Compound, Symmetry, Case, Theory, Remark, Result, measured
Ge3SSeTe, Cm, +2.4% axial strain along [001] at fixed cross-section, HSE06@PBE, -, calculated bandgap energy 0.40 eV, -
Pt5SbPb, P4/mmm, -, PET-MAD-S 1.6 (machine-learned potential), -, elastic stiffness c44 21.90 GPa; Poisson's ratio (Hill) 0.401; polycrystalline P-wave velocity 3.387 km/s; transverse wave speed cT in a polycrystalline solid 1.376 km/s; Debye temperature ΘD from the average sound velocity 175.8 K, -
TiPt3Si3Ge, Pm, +2% uniaxial strain along [010], DFT-PBE, -, calculated bandgap energy 0.00 eV, -
TaTiSi2, Cmmm, -, PET-OMAD-S (machine-learned potential), -, volume per atom 15.0 A^3/atom, -
Li2HfMoO6, C2, -2.4% biaxial strain in the (010) plane, PW91, -, calculated bandgap energy 2.50 eV, -
lithium calcium silicate (Li2CaSiO4), P3121, uniaxial strain ε = +1.2% along [0001], DFT-PBEsol, doubtful, hole effective mass mh* harmonically averaged over directions 4.496 mₑ, -
CaMgPt3O8, R3m, -, DFT-PBEsol, -, electron effective mass m* 1.10 mₑ, -
CdFeF5, P21/c, -, PBE+U, -, maximum spin magnetic moment on a single atom 4.420 μ_B, -
cuprous aluminum tetrachloride (CuAlCl4), P2/m, uniaxial strain ε = +2.4% along [100], DFT (LDA), doubtful, hole effective mass mh* harmonically averaged over directions 4.530 mₑ, -
Sr2ZrPbO6, P4/mmm, -, DFT (r2SCAN), doubtful, hole effective mass mh* harmonically averaged over directions 0.574 mₑ, -
tetragonal sodium tantalate, P4/mbm, -, DFT-PBE, -, formation energy per atom -2.63 eV atom⁻¹, "NaTaO3 (orthorhombic perovskite, Pnma): formation enthalpy -1378 kJ/mol (powder, 298 K, oxide melt solution calorimetry with thermochemical cycle)"
ordered W0.5Mo0.5SSe, P-6m2, -, DFT (LDA), -, calculated minimum direct band gap 0.775 eV, "W0.5Mo0.5SSe (alloy, P63/mmc): optical gap 1.74 eV (nanostructure, UV-Vis absorbance)"
MgZnO2, R-3m, -1% uniaxial strain along [11-20], HSE06+D3(BJ), -, calculated bandgap energy 4.04 eV, "MgZnO2 (alloy, P63mc): band gap 4.5 eV (film)"
ordered Sc0.5Al0.5N, C2/m, +1% biaxial strain parallel to (001), DFT-PBEsol, -, wavenumber of the lowest-lying optical phonon at the Brillouin zone centre (negative if imaginary) 196.0 cm^-1; mean high-frequency relative permittivity 8.172; zero-frequency electronic refractive index (directional average) 2.859, -
NiAg11Sn3Sb, Pm, -3% biaxial strain parallel to (100), DFT (r2SCAN), -, electronic density of states near the Fermi level (within about 0.4 eV) 0.311 states/eV per atom; E(ε) − E(0) 10.05 meV/atom; half-trace of the in-plane stress tensor (compression negative) -2.745 GPa, -
ordered PbS0.5Se0.5, R-3m, +1.5% biaxial strain parallel to (0001), PET-MAD-S 1.6 (machine-learned potential), -, volume per atom 28.5 A^3/atom, -
InGa3Al3As7, Cm, in the unit cell of InGa3Al3P7, DFT-PBEsol, -, calculated minimum direct band gap 1.179 eV, -
epsilon-tantalum nitride, P-62m, -, DFT (LDA), "doubtful: the k-mesh, or the interpolation on it, may be too coarse", electronic density of states near the Fermi level (within about 0.2 eV) 0.097 states/eV per atom, -
ordered PbSe0.25Te0.75, R-3m, uniaxial strain ε = -3% along [11-20], hybrid DFT (HSE06), -, calculated bandgap energy 0.86 eV, -
Cu2ScAlO4, C2/m, -, MACE-MPA-0+D3(BJ) (machine-learned potential), -, wavenumber of the lowest-lying optical phonon at the Brillouin zone centre (negative if imaginary) 94.29 cm^-1, -
Pb2ZrNbO6, P4/mmm, -, PBE+SOC, -, calculated bandgap energy 0.00 eV, -
AgP2BiSe6, -, nanosheet, DFT (r2SCAN), -, calculated minimum direct band gap 1.894 eV, -
chalcopyrite silver aluminum telluride, -, -0.8% biaxial strain parallel to (001), DFT-PBE, -, wavenumber of the lowest-lying optical phonon at the Brillouin zone centre (negative if imaginary) 31.47 cm^-1, -
Fe3TlO4, I4/m, -, DFT (r2SCAN), -, maximum spin magnetic moment on a single atom 3.630 μ_B, -